{"formula": "tetragonal Cd8Al", "sg": "I4/mmm, no. 139", "xc": "LDA", "density of states N(E) averaged over approximately EF ± 0.2 eV [states/eV per atom]": 0.309}
{"formula": "rhombohedral LaZrO2", "sg": "R-3m, no. 166", "xc": "OFR2", "density of states N(E) averaged over approximately EF ± 0.2 eV [states/eV per atom]": 0.502, "mean carrier speed at the Fermi energy [10⁵ m/s]": 5.394}
{"formula": "triclinic Pb4H6Cl10Si4", "sg": "P-1, no. 2", "case": "ε_[100] = -2.4%, uniaxial", "xc": "r2SCAN+D3(BJ)", "maximum first-shell bond length around lead [Å]": 1.774, "avg. transverse strain εT [%]": 0.294}
{"formula": "monoclinic Sc2Zr3Co2", "sg": "C2/m, no. 12", "xc": "PBEsol", "E_f [eV atom⁻¹]": -0.24}
{"formula": "Ti", "sg": "Fm-3m", "xc": "CHGNet 0.3.0 (machine-learned potential)", "Hill shear modulus [GPa]": 6.05, "E_Hill [GPa]": 17.73, "c11 [GPa]": 87.80, "c12 [GPa]": 81.28, "c44 [GPa]": 9.15, "Hill-averaged Poisson ratio": 0.465, "expt.": "Ti (P63/mmc): shear modulus = 43.8 GPa (293 K); Ti (hcp, P63/mmc): Young's modulus = 106 GPa; Ti (α (hcp), P63/mmc): Poisson's ratio = 0.33 (293 K)"}
{"formula": "rhombohedral Ca2N", "sg": "R-3m, no. 166", "xc": "HSE06+D3(BJ)", "calculated band-gap energy [eV]": 0.00}
{"formula": "1T''-NbTe2", "case": "ε_[010] = +0.75%, uniaxial", "xc": "PBEsol", "V/N [Å3/atom]": 25.4, "expt.": "unstrained NbTe2 (C2/m): volume = 26.20 Å³/atom (diffraction)"}
{"formula": "monoclinic NaBiPb2O6", "sg": "C2/m, no. 12", "xc": "r2SCAN", "E_f [eV atom⁻¹]": -1.08}
{"formula": "Zn2Al2N2SO", "sg": "Pm", "case": "on the lattice of Zn2Ga2N2SO", "xc": "PBEsol", "directional harmonic mean hole mass ⟨1/mh*⟩⁻¹ [m_e]": 0.521}
{"formula": "Ru3Pd3Al5Sn", "sg": "Cmm2", "case": "-0.5% biaxial strain in the (001) plane", "xc": "r2SCAN", "maximum first-shell bond length around aluminum [Å]": 3.232, "out-of-plane strain ε⊥ for the (001) orientation [%]": 0.440}
{"formula": "monoclinic ordered ZnS0.5Se0.25Te0.25", "sg": "Pm, no. 6", "xc": "PBEsol", "directional harmonic mean hole mass ⟨1/mh*⟩⁻¹ [m_e]": 0.276}
{"formula": "Ba4Sr3MgSn4", "sg": "Pm", "xc": "evGW0@r2SCAN", "calculated band-gap energy [eV]": 0.27}
{"formula": "tetragonal Bi2FeAlO6", "sg": "P4/mmm, no. 123", "xc": "HSE06", "max. atomic spin moment ms [μB]": 4.235}
{"formula": "CoPd7", "sg": "Fm-3m", "case": "on the lattice of CoFe7", "xc": "SevenNet-0 (machine-learned potential)", "Hill shear modulus [GPa]": 60.38, "E_Hill [GPa]": 170.3, "c11 [GPa]": 331.3, "c12 [GPa]": 310.0, "c44 [GPa]": 153.9, "Hill-averaged Poisson ratio": 0.410}
{"formula": "monoclinic Bi2ScS4I", "sg": "C2/m, no. 12", "xc": "PET-MAD-S 1.6 (machine-learned potential)", "E_f [eV atom⁻¹]": -1.04}
{"formula": "tetragonal Rb2TaSBr5", "sg": "I4mm, no. 107", "case": "in the Cs2TaSBr5 lattice", "xc": "HSE06", "remark": "doubtful", "electron effective mass [m_e]": 1.54}